Simulation summary

At the hybrid DFT (HSE06) level, β-Mn2V2O7 (C2/m) shows a mean atomic volume of 12.9 Å3/atom. In the lab, it shows a volume of 12.85 Å³/atom (diffraction).
At the DFT (r2SCAN) level, Cs2CuMnI2Cl4 (Fmmm, No. 69) shows a mean atomic volume of 31.9 Å3/atom.
At the DFT (r2SCAN) level, YbPt3 (Pm-3m, No. 221) (remark: doubtful) shows a mean atomic volume of 16.9 Å3/atom. Measurements on it find a volume of 16.39 Å³/atom (diffraction).
At the DFT (r2SCAN) level, ScCo2BSi (I4mm, No. 107) shows a mean atomic volume of 11.6 Å3/atom.
According to DFT (PBEsol), caesium manganese bromide (CsMnBr3) (P6_3/mmc, No. 194) (remark: not the ground state) has a mean atomic volume of 31.5 Å3/atom. As measured, it has a volume of 32.76 Å³/atom (diffraction).
At the PET-OMAD-S (machine-learned potential) level, iridium diphosphide (IrP2) (P2_1/c, No. 14) shows a mean atomic volume of 15.1 Å3/atom.
At the PET-OMAD-S (machine-learned potential) level, ordered Cd0.2Hg0.8S (I-4, No. 82) shows a mean atomic volume of 25.2 Å3/atom.
At the MACE-MPA-0 (machine-learned potential) level, praseodymium tetraboride (PrB4) (P4/mbm, No. 127) shows a mean atomic volume of 11.0 Å3/atom.
At the HSEsol level, ordered MoAs0.75P0.25 (Pm, No. 6) shows a mean atomic volume of 15.2 Å3/atom.
According to SevenNet-l3i5 (machine-learned potential), NaBaNb2O6 (P4/mmm, No. 123) has a mean atomic volume of 13.6 Å3/atom.
At the DFT (PBEsol) level, SnGe5 (Cmc21) shows a mean atomic volume of 24.6 Å3/atom.
According to PET-OMat-S (machine-learned potential), PdMnNi3 (Imm2) has a mean atomic volume of 12.2 Å3/atom.